| formula | space group | theory | remark | result | experiment |
|---|---|---|---|---|---|
| SnAu2Cu2 | P4/mbm, no. 127 | r2SCAN | - | number of 3d electrons per copper atom in filled states 9.8; Cu 3d-band center vs. EF (occupied states) -2.53 eV; number of 5d electrons per gold atom in filled states 9.7; Au 5d-band center vs. EF (occupied states) -4.97 eV; number of 5s electrons per tin atom in filled states 1.6; Sn 5s-band center vs. EF (occupied states) -7.20 eV | - |
| Fr2MgZn3F12 | R-3m | r2SCAN | - | plasma energy 1.25 eV; root-mean-square Fermi velocity 1.82 ×10⁵ m/s; electrical resistivity times electron MFP 61.9 ×10⁻¹⁶ Ω m²; lowest free-carrier plasma energy 0.81 eV; ωp,max 1.42 eV; product of resistivity and electron mean free path along the most favourable axis 49.5 ×10⁻¹⁶ Ω m² | - |
| NaCuZn2Cl6 | C2/c | r2SCAN+rVV10 | - | VB1–VB2 splitting 0.00 eV | - |
| SrPtBi3 | Pmn21 | r2SCAN+rVV10 | - | reflection dip wavelength λ_dip 500 nm; dip reflectance 47 % | - |
| Er3PrS6 | P21/m, no. 11 | r2SCAN | - | m*_DOS (electrons) 0.78 m_0; effective DOS Nc (T = 300 K) 1.7e+19 cm^-3; energy separation between the two lowest conduction bands 0.63 eV; effective mass of holes 0.73 m_0; hole DOS effective mass 0.97 m_0; effective DOS Nv (T = 300 K) 2.4e+19 cm^-3 | - |
| Ni8Fe3 | C2/m, no. 12 | r2SCAN | - | DOS(EF) 0.81 per eV per atom | - |
| Au4Cu3Ni2 | C2/m, no. 12 | r2SCAN | - | E_f 0.04 eV atom⁻¹ | - |
| Pd4La2SbAs3 | P-4m2, no. 115 | HSE06 | - | computed E_gap with SO coupling 0.00 eV | - |
| Sn4Cu3PtLa2 | P-4m2, no. 115 | r2SCAN | - | bare intraband plasma frequency ħω_p 4.31 eV; smallest principal Drude plasma energy ħω_p 3.43 eV; first (lowest) plasmon energy 12.97 eV; localized surface plasmon resonance quality factor −ε1/ε2 at 633 nm 0.14; opaque-surface solar absorptance α_sol 41 %; luminous transmittance of a 10 nm thick film 28 % | - |
| Pt5Pd2Ta | I4/mmm, no. 139 | r2SCAN | - | σ_abs/V for a small spherical nanoparticle in water at λ = 400–700 nm 12 μm²/μm³; σ_abs/V for a small spherical nanoparticle in water at λ = 700–1350 nm 2.7 μm²/μm³ | - |
| AgZr4C3 | P63/mmc, no. 194 | r2SCAN | - | cell volume per atom 15.3 Å^3/atom | - |
| RhCoRbSe3 | P21/m, no. 11 | r2SCAN | - | hole eff. mass (5° from [101]) 1.6 m_0; effective mass of holes in the b direction 4.1 m_0; hole eff. mass (13° from [10−1]) 15 m_0 | - |
| ZnCuYGe2 | I-4m2, no. 119 | r2SCAN | - | CIELAB lightness 76; a* 0.00; CIE b* -1; CIELAB chroma C* 1 | - |
| Cu3B6O12·H2O | Fdd2, no. 43 | r2SCAN | - | volume scaling exponent of the magnetic moment 0.00; bulk modulus 190 GPa | - |
| ReTl2Br6 | Fm-3m, no. 225 | r2SCAN + SOC | - | anisotropy constant K 0.21 MJ/m³; E_MCA 0.35 meV per magnetic atom | - |
| eulytine-type Bi4Ge3O12 | - | r2SCAN + SOC | - | hole-band spin splitting 0.00 meV; spin splitting ΔCB 33 meV | - |
| Cu2Si | I41/amd, no. 141 | r2SCAN | - | mean atoms-in-molecules (AIM) charge on Cu 0.01 e; mean atoms-in-molecules (AIM) charge on Si -0.03 e | - |
| PaS2O8Br | P-3m1, no. 164 | r2SCAN + SOC | - | hole-band spin splitting 0.00 meV; valence-band linear Rashba/Dresselhaus spin-splitting coefficient 0.00 eV Å; spin splitting ΔCB 0.00 meV; spin-splitting strength α in the conduction band 0.00 eV Å | - |
| Rb2KAlP2 | Ibam | r2SCAN+rVV10 | - | elastic modulus c11 32.8 GPa; elastic modulus c12 12.1 GPa; elastic modulus c13 8.0 GPa; elastic modulus c22 39.8 GPa; elastic modulus c23 15.7 GPa; elastic modulus c33 59.0 GPa | - |
| GaRh3Mg3 | Cmmm, no. 65 | r2SCAN | - | reflectance at a wavelength of 450 nm 49 %; reflectance at a wavelength of 550 nm 52 %; reflectance at a wavelength of 633 nm 54 %; reflectance at a wavelength of 650 nm 54 % | - |
| CsCu2TcI8 | C2/m | r2SCAN+U+rVV10 | - | mean atoms-in-molecules (AIM) charge on Cs 0.85 e; mean atoms-in-molecules (AIM) charge on Cu 0.39 e; mean atoms-in-molecules (AIM) charge on Tc 0.98 e; mean atoms-in-molecules (AIM) charge on I -0.32 e | - |
| CuRhSrSi2 | I-4m2, no. 119 | r2SCAN | - | bulk resistivity times mean free path along the axis where the product is largest 13.3 ×10⁻¹⁶ Ω m² | - |
| SrCrF6 | C2/m | r2SCAN+U shifted to the HSE06 gap | - | direct absorption edge (α = 1 μm⁻¹) 3.19 eV; computed absorption onset relative to the band gap 0.21 eV; direct absorption edge (α = 10 μm⁻¹) 4.86 eV; optical absorption coefficient for vertical transitions at a wavelength of 589 nm 0.00 per μm; ideal solar cell efficiency η (thickness L = 0.5 μm, direct absorption) 2.1 % | - |
| double perovskite IrYBa2O6 | - | r2SCAN | - | mean Bader basin volume V_Bader of Ba 22.5 Å^3; mean Bader basin volume V_Bader of Y 11.7 Å^3; mean Bader basin volume V_Bader of Ir 11.0 Å^3; mean Bader basin volume V_Bader of O 13.0 Å^3 | - |
| MnPS | Pmn21 | r2SCAN | - | volume scaling exponent of the magnetic moment 0.78; bulk modulus 59.8 GPa | - |
| Sr4GaSn3 | Pmm2 | r2SCAN | - | electric field gradient Vzz at Ga 2.70 ×10²¹ V/m²; Ga-site field-gradient asymmetry parameter 0.17; modulus of the gallium nuclear quadrupole coupling e²Qq/h 11.2 MHz; highest Ga NQR frequency 5.62 MHz | - |
| CrLi4Po3O12 | P2, no. 3 | r2SCAN | - | electric field gradient Vzz at Cr -8.10 ×10²¹ V/m²; Cr-site field-gradient asymmetry parameter 0.07; modulus of the chromium nuclear quadrupole coupling e²Qq/h 29.4 MHz; highest Cr NQR frequency 14.7 MHz | - |
| KSbSe2 | P-1, no. 2 | r2SCAN+rVV10 | - | cell volume per atom 30.2 Å^3/atom | volume 30.48 Å³/atom (diffraction) |
| La3Au2In | P4/mmm | r2SCAN | - | width of the energy range where the principal components of Re ε differ in sign 0.00 eV; ⟨ε2^inter⟩ (800–2500 nm) 36 | - |
| MnBa2S4 | I4/mmm, no. 139 | r2SCAN+rVV10 | metallic, and in good metals electrons carry most of the heat | B/G 2.22; longitudinal sound velocity 4.47 km s⁻¹; transverse wave speed cT 2.37 km s⁻¹; average sound speed v_avg 2.65 km s⁻¹; Debye temperature (ΘD) 272 K; minimal lattice thermal conductivity (k_min) 0.61 W m-1 K-1 | - |
| W6V5Ti | Immm, no. 71 | r2SCAN | - | Im ε_inter at ħω = 0.5 eV 55; Im ε_inter at ħω = 0.75 eV 24; Im ε_inter at ħω = 1 eV 22; Im ε_inter at ħω = 1.25 eV 20; Im ε_inter at ħω = 1.5 eV 21; Im ε_inter at ħω = 2 eV 24 | - |
| NbOI2 | C2, no. 5 | r2SCAN+rVV10 | - | elastic modulus c11 29.0 GPa; elastic modulus c12 6.9 GPa; elastic modulus c13 18.0 GPa; elastic modulus c22 128 GPa; elastic modulus c23 9.5 GPa; elastic modulus c33 94.0 GPa | - |